Computed values

Measurements on Tl2Te3 (C2/c) find a band gap of 0.68 eV. Within HISS, Tl2Te3 in Cc (on the r2SCAN+rVV10 structure) is found to have a calculated E<sub>g</sub>^dir of 1.33 eV. Experiment gives CdSc2S4 (Fd-3m) an optical gap of 2.3 eV (spinel, optical absorption). CdSc<sub>2</sub>S<sub>4</sub> in Fd-3m was studied in HSE06+D3, where its calculated E<sub>g</sub>^dir equals 1.92 eV.